Cd2SnZnO4 (Pmm2, No. 25) / GGA-PBEsol / calculated Eg (direct): 1.430 eV
Pt2CuIn (P4/mmm, No. 123) / MACE-MPA-0 (machine-learned potential) / incompressibility: 162 GPa
LaMnPS (P4/nmm, No. 129) / GGA-PBEsol / near-Fermi-level density of states (DOS, window half-width ≈ 0.2 eV): 0.525 states/eV per atom / near-EF spin polarization: -2.10 % / maximum atom-resolved spin moment: 1.609 Bohr magnetons
MgCdSn4O6 (P3m1, No. 156), using the MgCdZn4O6 cell parameters / GGA-PBEsol / mean nearest-neighbor separation: 2.030 angstrom / average Sn-site bond length (4 nearest neighbors): 2.135 angstrom
rhombohedral BiAlO3 (R3c, No. 161), at 5 gigapascals / GGA-PBE / V/N: 11.1 Å^3/atom
Ti2NbCN2 (P3m1) / LDA (VWN) / near-Fermi-level density of states (DOS, window half-width ≈ 0.2 eV): 0.380 states/eV per atom
InAl3P2As2 (Pmm2), +1.6% uniaxial strain along [100] / r²SCAN / calculated electronic band gap: 1.60 eV
YTaO4 (P-4m2, No. 115), using the InTaO4 cell parameters / SevenNet-0 (machine-learned potential) / wavenumber of the lowest-lying optical phonon at the Brillouin zone centre (negative if imaginary): -115.7 cm^-1
zinc-blende HgS / GGA-PBEsol (remark: doubtful) / V/N: 25.5 Å^3/atom [experiment: volume 25.05 Å³/atom (diffraction)]
TiO2 (Fd-3m, No. 227), -1.6% uniaxial strain parallel to [001] / GGA-PBE / calculated Eg (direct): 3.214 eV [experiment: unstrained TiO2 (anatase, I41/amd): smallest direct gap 3.5 eV]
W6Ir5Pt (Pmm2, No. 25), at 5 gigapascals / GGA-PBEsol / near-Fermi-level density of states (DOS, window half-width ≈ 0.4 eV): 0.552 states/eV per atom
Ag3Na5O4 (I4/mmm) / GGA-PBE / calculated Eg (direct): 0.422 eV
BaInBO3F2 (P-62c) / SevenNet-0 (machine-learned potential) / wavenumber of the lowest-lying optical phonon at the Brillouin zone centre (negative if imaginary): 55.15 cm^-1
ScTaO4 (P21), +4.5% biaxial strain in the (100) plane / GGA-PBEsol / lattice parameter along the a axis: 4.850 angstrom / b lattice parameter: 5.287 angstrom / lattice parameter c: 5.436 angstrom / density ρ: 7.011 g/cm³ / mean nearest-neighbor separation: 2.025 angstrom / shortest Ta nearest-neighbour distance: 1.957 angstrom
EuGdBr5 (C2/c, No. 15) / PBE+U / maximum atom-resolved spin moment: 6.860 Bohr magnetons
Sr2ZrTiO6 (Amm2, No. 38) / LDA (remark: doubtful) / hole effective mass (harmonic mean over directions): 1.374 m_0